crystal  symmetry  case  expt.  theory  remark  cell volume per atom [Å3/atom]
Co6 Fe1 Mn5  Cmmm  -  -  DFT (PBEsol)  -  11.1
Ca1 F6 Lu1 Na1  P3  -  -  DFT (PBEsol)  -  11.8
CO2 (carbon dioxide)  Pbcn  pressurized to 6 GPa  CO2 (Pa-3) at ambient pressure: volume 14.82 Å³/atom (150 K, diffraction)  HSE06+D3(BJ)  -  11.1
As5 B6 Sb1  Pm  -  -  DFT (PBEsol)  -  14.3
Heusler NbCo2Al  -  uniaxial [001] strain of -1.5%  -  DFT (PBEsol)  -  12.7
Kr (krypton)  P63/mmc  -  -  r²SCAN+D4  -  46.0
Al1 Cl6 Co1  C2/m  -  -  r²SCAN+rVV10  -  20.9
C2 Cs1 Pd1 Rb1  P3m1  -  -  DFT (LDA)  -  25.8
Cu2TlIn5P4S4  I-42m  -  -  hybrid DFT (HSE06)  -  23.7
CsGa6  Pm-3m  -  -  DFT (LDA)  -  30.1
LiHgSeH  R-3m  -  -  PBEsol+D3(BJ)  doubtful: it relaxed to a cell whose proportions differ from the given one's by over 8%  16.4
SnReS4  C2/m  at 4 GPa  -  rVV10  -  19.5